SevenNet-0 (machine-learned potential) run on trigonal NiAuCu2In2 (P3m1) finished: mean atomic volume = 16 Å^3/atom
r2SCAN run on hexagonal NiB (P63/mmc) finished: mean atomic volume = 8 Å^3/atom; vs experiment: NiB (Cmcm): volume = 8.02 Å³/atom (diffraction)
PET-OMat-S (machine-learned potential) run on monoclinic Ag2ZnO2 (P21/c) finished: mean atomic volume = 15 Å^3/atom
r²SCAN+rVV10 run on trigonal NbWSe3Te (P3m1), +1.5% (0001) biaxial strain finished: mean atomic volume = 23 Å^3/atom